First-principles data

PET-OMat-S (machine-learned potential) predicts that ZrV6Mn2 in C2/m has a formation energy from the elements of -0.1 eV atom⁻¹.
HSE06 predicts that NaCaClBr2 in Cmcm has a computed electronic band gap of 5.6 eV.
r²SCAN gives trigonal lithium metaniobate (+4.5% [0001]/[11-20] shear strain) a strain energy per atom of 4.144 meV per atom and a stress in shear of 2.876 GPa.
PBEsol gives In3VO7 in R3m (-2% equibiaxial strain in (0001)) a computed Eg (direct) of 2.705 eV.
MS-PBEl predicts that PtSbS in P2_13 has an average DOS within approximately ±0.4 eV of the Fermi level of 0.413 states/eV per atom.
M06-HF gives Sc2C3N6 in R-3c (pressure: 2.5 GPa) a computed Eg (direct) of 10.79 eV.
r²SCAN gives Co2NiCu in P21/m (+3% uniaxial strain along [100]) a cell volume per atom of 11 A^3/atom.
HSE03 predicts that L10 CoPt in P4/mmm (-2.25% biaxial strain in the (001) plane, other dimensions held) (remark: doubtful: the run may have ended in a false, metastable or unconverged electronic or spin state) has an average DOS within approximately ±0.2 eV of the Fermi level of 0.434 states/eV per atom, a spin polarization near EF of -45.84 % and a largest local spin magnetic moment μ_spin of 2.417 μB. Experiment gives CoPt (P4/mmm) an ordered moment of 1.7 μB (for Co, on a powder).
PBEsol gives LaV2O6 in C2/m a largest local spin magnetic moment μ_spin of 0.354 μB.
mBEEF gives CsRbCd2Bi2 in P4mm (in the CsRbMg2Bi2 lattice) an average DOS within approximately ±0.2 eV of the Fermi level of 0.100 states/eV per atom.
r²SCAN gives V2MoAl in P4_2/mmc (-0.5% strain applied along the [110] axis) an average DOS within approximately ±0.2 eV of the Fermi level of 1.355 states/eV per atom.
HSE06+D3(BJ) predicts that CH4N2O in P21212 has an electron effective mass m* of 0.97 m_e.
r²SCAN predicts that chalcopyrite CuAlS2 in I-42d (-1% biaxial strain in the (110) plane) has an a-axis length of 5.289 Å, a c of 10.36 Å, a ρ of 3.545 g/cc, an average distance from each atom to its closest neighbor of 2.261 Å, a shortest Cu–X distance (X in the first shell) of 2.294 Å and a distance from Cu to its farthest first-shell neighbor of 2.299 Å. Experiment gives unstrained CuAlS2 (chalcopyrite, I-42d) a = 5.323, c = 10.44 Å (298 K) and a density of 3.47 g/cm³.
PBEsol predicts that Cs2PtAs2 in Cmcm has a modulus of rigidity (Hill average) of 9.41 GPa, a VRH Young's modulus of 24.34 GPa, a VRH Poisson's ratio of 0.293, a polycrystalline longitudinal sound velocity of 2.285 km s⁻¹ and a transverse acoustic velocity vT in polycrystalline form of 1.236 km s⁻¹.
HSE06+D3 gives alpha-carbon monoxide (-1.2% strain applied along the [001] axis) (remark: doubtful: the cells may differ in a second way, such as a distortion that only some of them made, so their differences needn't come from the stated change) a computed Eg (direct) of 7.910 eV.
PBEsol+DMFT gives Re4FeAl5 in P4/mmm a maximum long-time d-shell magnetic moment in the paramagnetic phase of 0.574 μB, a maximum instantaneous local moment of a d shell of 1.785 μB and a quasiparticle mass renormalisation of 1.166.